Relaxed structures from a DFT study of Fe on Ti's site in BaTiO3 (R3m)

They can include metastable forms and reference structures, such as a clean host or a free molecule. Learned potentials proposed many of the starting structures, and made any amorphous part.

A periodic cell (Ba12FeO36Ti11, charge +4, net moment 6 μB), relaxed in DD-RSH-CAM:
60
Lattice="-5.6797 6.5584 -4.6628 2.8399 8.198 4.6628 5.6797 6.5584 -4.6628" pbc="T T T"
O 2.754 9.839 -6.956
O 1.43 17.211 -6.958
O -2.848 9.802 -6.875
O 1.403 12.277 -6.9
Fe 0.022 13.38 -5.703
Ba -2.843 11.445 -4.659
O -0.01 11.525 -4.665
O 1.392 9.1 -4.591
O 4.225 9.052 -4.613
Ba 2.882 11.515 -4.609
O 1.467 14.025 -4.566
O 4.213 14.001 -4.578
O 2.883 16.422 -4.575
O -2.937 6.413 -4.482
O 2.815 6.504 -4.519
O -1.393 9.023 -4.542
O -1.433 13.918 -4.526
Ti 2.902 14.792 -3.625
Ti -2.589 4.922 -3.464
Ti -0.008 9.622 -3.46
Ti 5.822 9.824 -3.39
O -1.4 5.716 -2.254
O 4.22 5.771 -2.298
Ba -2.769 8.17 -2.328
O 0.017 8.226 -2.3
Ba 2.806 8.206 -2.299
O 5.669 8.263 -2.312
O -1.45 10.681 -2.291
O 4.223 10.663 -2.3
Ba 0.059 13.145 -2.276
O 2.851 13.078 -2.256
Ba 5.695 13.144 -2.338
O 4.243 15.604 -2.255
Ba 2.763 17.992 -2.34
O 1.358 5.756 -2.202
O 1.463 10.688 -2.233
O -2.81 13.041 -2.158
O -1.408 15.577 -2.215
O 1.346 15.617 -2.194
Ti -2.817 11.434 -1.304
Ti 2.857 11.506 -1.32
Ti -0.003 16.402 -1.285
Ti 5.584 16.424 -1.332
Ti 0.109 6.413 -1.114
Ba 0.07 9.81 -0.028
Ba 5.683 9.888 0.033
Ba 2.862 14.743 -0.017
Ba 8.487 14.748 -0.014
O 1.293 2.503 0.101
O -0.001 4.972 0.061
O 1.454 7.377 0.101
O 2.865 9.728 0.129
O -1.437 12.262 0.069
O 1.428 12.298 0.103
O 4.257 12.279 0.067
O 7.012 12.293 0.082
Ti 5.628 13.072 0.982
Ti 2.884 8.22 1.085
Ba 2.891 11.442 2.33
O 1.345 9.093 2.493

A periodic cell (Ba12FeO36Ti11, charge +3, net moment 5 μB), relaxed in DD-RSH-CAM with forces of up to 0.15 eV/Å left:
60
Lattice="-5.6797 6.5584 -4.6628 2.8399 8.198 4.6628 5.6797 6.5584 -4.6628" pbc="T T T"
Ba 0.002 9.857 -7.007
O -2.807 9.837 -6.898
O 2.834 9.765 -6.857
O 1.441 12.312 -6.878
O 1.499 17.263 -6.893
Fe 0.09 13.222 -5.975
Ti 2.779 8.351 -5.788
O -0.047 11.551 -4.665
O -2.82 6.543 -4.561
Ba -0.011 6.538 -4.631
O 1.43 9.042 -4.609
O 4.246 9.034 -4.602
Ba 2.856 11.488 -4.612
O -1.367 13.931 -4.569
O 1.445 13.991 -4.592
O 2.871 6.477 -4.47
O -1.362 9.042 -4.542
O 4.122 13.99 -4.537
O 2.884 16.408 -4.538
Ti 5.634 9.756 -3.574
Ti 2.999 14.924 -3.451
Ti -0.101 9.677 -3.386
O 4.195 5.763 -2.32
Ba -2.836 8.223 -2.341
O -0.018 8.235 -2.269
Ba 2.759 8.229 -2.288
O 5.619 8.287 -2.317
O -1.379 10.69 -2.317
O -2.792 13.079 -2.258
Ba 5.642 13.105 -2.338
O 1.384 15.602 -2.279
O -1.399 5.776 -2.204
O 1.332 5.756 -2.208
O 1.45 10.687 -2.234
O 4.207 10.698 -2.243
Ba 0.024 13.125 -2.228
O 2.818 13.088 -2.207
O -1.355 15.618 -2.196
O 4.262 15.589 -2.232
Ti -2.889 11.518 -1.254
Ti 2.835 11.509 -1.301
Ti 0.003 16.396 -1.298
Ti -0.018 6.406 -1.197
Ba 2.733 4.873 0.025
Ba 0.005 9.894 0.011
Ba 5.669 9.899 -0.022
O 7.072 12.287 0.038
Ba -2.821 14.757 -0.041
O 1.339 2.529 0.105
O -0.046 4.938 0.074
O 1.419 7.39 0.132
O 2.886 9.695 0.123
O -1.367 12.35 0.108
O 1.373 12.319 0.123
O 4.277 12.283 0.084
Ti 5.638 13.045 1.015
Ti -0.007 13.168 1.065
Ti 2.613 8.254 1.215
Ba 2.824 11.468 2.316
O 1.418 8.993 2.409

A periodic cell (Ba12FeO36Ti11, charge +2, net moment 4 μB), relaxed in DD-RSH-CAM with forces of up to 0.17 eV/Å left:
60
Lattice="-5.6797 6.5584 -4.6628 2.8399 8.198 4.6628 5.6797 6.5584 -4.6628" pbc="T T T"
O -2.845 9.846 -6.886
O 2.801 9.825 -6.903
O 1.386 12.273 -6.919
O -0.024 14.726 -6.913
Ti 2.969 8.291 -5.852
Fe -0.117 13.212 -5.704
O 4.175 8.983 -4.651
Ba 0.011 6.614 -4.647
O 1.344 9.068 -4.563
O 0.007 11.503 -4.594
Ba 2.933 11.463 -4.63
O 1.402 13.941 -4.552
O -2.906 6.482 -4.469
O 2.837 6.495 -4.516
O -1.393 9.084 -4.536
O 4.22 13.955 -4.535
O 2.754 16.268 -4.545
Ti -0.002 9.872 -3.616
Ti 5.829 9.861 -3.469
Ti 3.042 14.811 -3.441
Ba 2.842 17.994 -2.355
Ba 0.025 3.301 -2.287
O -1.438 5.721 -2.265
O 4.179 5.715 -2.27
Ba -2.777 8.241 -2.307
Ba 2.803 8.261 -2.348
O 7.033 10.618 -2.296
O 2.787 13.104 -2.272
Ba 5.719 13.107 -2.339
O 4.228 15.567 -2.262
O 1.333 5.769 -2.213
O -0.014 8.15 -2.216
O -1.488 10.689 -2.229
O 1.425 10.703 -2.232
O 4.168 10.692 -2.228
O -2.874 13.07 -2.206
Ba -0.03 13.167 -2.248
O -1.401 15.628 -2.209
O 1.34 15.626 -2.159
Ti 2.821 11.509 -1.301
Ti -0.012 16.448 -1.27
Ti 0.065 6.582 -1.227
Ti -2.734 11.562 -1.174
Ba 0.007 0.026 -0.012
Ba 0.015 9.868 -0.015
Ba 5.653 9.874 0.001
O -1.495 12.24 0.038
O 1.372 2.482 0.107
O -0.021 4.872 0.104
Ba 2.797 4.933 0.071
O 1.42 7.397 0.09
O 4.18 7.419 0.132
O 2.807 9.794 0.121
O 1.384 12.322 0.089
O 4.231 12.308 0.072
O 7.003 12.282 0.083
Ti 5.616 13.065 0.995
Ti 2.793 8.257 1.072
Ti 0.173 13.14 1.143
O 1.366 9.042 2.421

A periodic cell (Ba12FeO36Ti11, charge +1, net moment 3 μB), relaxed in DD-RSH-CAM with forces of up to 0.14 eV/Å left:
60
Lattice="-5.6797 6.5584 -4.6628 2.8399 8.198 4.6628 5.6797 6.5584 -4.6628" pbc="T T T"
O -2.883 9.779 -6.862
O 2.818 9.777 -6.876
O -1.438 12.287 -6.919
O 1.418 12.304 -6.94
O 0.003 14.78 -6.91
O 1.463 17.279 -6.863
Fe 0.138 13.045 -5.644
Ba 2.858 11.471 -4.689
O -2.852 6.528 -4.566
O 2.803 6.515 -4.571
O 1.37 9.033 -4.551
O 4.282 9.066 -4.567
Ba -2.847 11.435 -4.635
O 4.243 13.977 -4.553
Ba 0.031 16.435 -4.63
O -1.38 9.042 -4.534
O 0.014 11.43 -4.529
O 1.48 13.956 -4.529
O 2.844 16.352 -4.541
Ti 0.006 9.791 -3.593
Ti 5.641 9.914 -3.638
Ti 2.9 14.778 -3.6
Ba 2.811 8.225 -2.374
Ba 5.7 13.131 -2.352
Ba -2.808 8.201 -2.335
Ba 0.017 13.108 -2.29
Ba 2.848 18.01 -2.331
O -1.342 5.789 -2.21
O 1.429 5.773 -2.23
O 0.022 8.177 -2.233
O 4.253 10.643 -2.229
O -1.457 10.681 -2.212
O 1.483 10.663 -2.218
O 2.863 13.05 -2.223
O -2.823 13.083 -2.222
O -1.388 15.583 -2.221
O 1.371 15.606 -2.215
O 4.273 15.589 -2.238
Ti 0.019 6.561 -1.289
Ti -2.813 11.488 -1.282
Ti 2.843 11.477 -1.286
Ti -0.012 16.372 -1.282
Ti 5.671 16.391 -1.291
O 4.246 7.395 0.046
Ba 0.024 9.863 -0.016
Ba 2.799 14.743 -0.033
O 0.01 4.919 0.082
O 1.484 7.398 0.101
O 2.859 9.782 0.11
O -1.4 12.322 0.096
O 1.363 12.326 0.113
O 4.266 12.296 0.089
O 1.341 2.468 0.182
O 7.049 12.364 0.183
Ti 2.853 8.192 1.026
Ti 5.591 13.117 1.026
Ti -0.072 13.147 1.062
Ba 2.803 11.47 2.297
O 1.368 9.036 2.434
Ba 2.825 8.203 4.619

A periodic cell (Ba12FeO36Ti11, net moment 4 μB), relaxed in DD-RSH-CAM with forces of up to 0.17 eV/Å left:
60
Lattice="-5.6797 6.5584 -4.6628 2.8399 8.198 4.6628 5.6797 6.5584 -4.6628" pbc="T T T"
O 1.448 12.247 -6.956
O 0.023 14.805 -6.959
O 2.842 9.736 -6.884
O -2.86 9.752 -6.888
O -1.431 12.262 -6.943
O 1.491 17.245 -6.868
Fe 0.163 13.159 -5.76
Ba 2.887 11.442 -4.69
Ba 0.024 16.389 -4.696
O -2.835 6.48 -4.567
O 2.804 6.499 -4.576
O -4.28 9.018 -4.567
O 1.391 9.011 -4.556
O 4.306 9.011 -4.572
Ba -2.846 11.408 -4.646
O 0.024 11.406 -4.554
O -1.437 13.91 -4.601
O 1.486 13.948 -4.562
O 4.239 13.946 -4.552
O -1.367 9.016 -4.546
O 2.86 16.337 -4.543
O 1.381 18.907 -4.482
Ti 5.698 9.722 -3.571
Ti 0.033 9.802 -3.613
Ti 2.906 14.757 -3.598
Ba -2.806 8.158 -2.352
Ba 2.849 8.215 -2.35
Ba 5.706 13.07 -2.374
Ba 0.031 13.088 -2.335
Ba 2.861 17.996 -2.323
O -1.326 5.734 -2.222
O 1.456 5.726 -2.235
O 0.035 8.123 -2.218
O 1.462 10.646 -2.231
O -1.443 10.656 -2.221
O 4.213 10.68 -2.227
O -2.806 13.051 -2.217
O 2.836 13.059 -2.231
O -1.378 15.549 -2.232
O 1.381 15.581 -2.226
O 4.27 15.558 -2.246
Ti 0.038 6.483 -1.26
Ti -2.786 11.453 -1.281
Ti 2.833 11.479 -1.289
Ti 5.686 16.347 -1.291
Ti -0.001 16.372 -1.3
Ba 0.042 9.807 -0.027
Ba -2.823 14.742 -0.015
Ba 2.809 14.739 -0.014
O 0.029 4.89 0.08
O 1.493 7.361 0.113
O 2.862 9.746 0.115
O -1.387 12.278 0.092
O 1.386 12.284 0.106
O 4.258 12.278 0.08
Ti 2.877 8.156 1.032
Ti 5.591 13.101 1.01
Ti -0.054 13.108 1.064
Ba 2.824 11.438 2.318
O 1.374 9.001 2.445
